Calculations on MgInF5 in C2/c, no. 15 with r2SCAN+rVV10 yield a density of 4.04 g cm⁻³, an energy relative to competing phases of 146 meV/atom and an atomisation energy per atom of 4.41 eV atom⁻¹.
Calculations on Zn5SeS4 in I-4m2 with DFT-r2SCAN yield a density of 4.40 g cm⁻³, an energy relative to competing phases of 6 meV/atom and an atomisation energy per atom of 3.12 eV atom⁻¹.
Calculations on Ca4Al6O12Te in I-43m with DFT-r2SCAN yield an atomic volume of 17 Å³/atom.
With DFT-r2SCAN, we obtain for Y6MoO12 in R-3, no. 148 a density of 5.33 g cm⁻³, an energy relative to competing phases of -1 meV/atom and an atomisation energy per atom of 6.95 eV atom⁻¹.
Calculations on cesium sulfate in Pnma, no. 62 with DFT-r2SCAN yield an atomic volume of 20 Å³/atom. As measured, it has a volume of 20.00 Å³/atom (diffraction).
Calculations on MgTi2(PO4)3 in R-3c with DFT-HSE06 yield an atomic volume of 12 Å³/atom.
With DFT-r2SCAN, we obtain for a (331)-oriented surface of antifluorite rubidium oxide an E_surf of 0.3 J/m².
Calculations on Zr6ZnSn in Fm-3m with DFT-r2SCAN yield an atomic volume of 21 Å³/atom.
With DFT-r2SCAN, we obtain for Ag2MgGeO4 in Pc, no. 7 a formation enthalpy of -1.5 eV atom⁻¹.
With DFT-r2SCAN, we obtain for a (010)-oriented surface of BaGeN2 in Cmce, no. 64 an E_vac − E_VBM of 2.0 eV.
Calculations on sillenite-type Bi12TiO20 with r2SCAN, at 300 K with vibrations yield a V(300 K) from r2SCAN with phonon contributions of 16.45 Å³/atom. Experimentally, it has a volume of 16.09 Å³/atom (293 K, diffraction).
With r2SCAN+rVV10, we obtain for galena (lead sulfide) in Fm-3m, no. 225 an atomic volume of 26 Å³/atom. As measured, PbS (Fm-3m) has a volume of 25.91 Å³/atom (150 K, diffraction).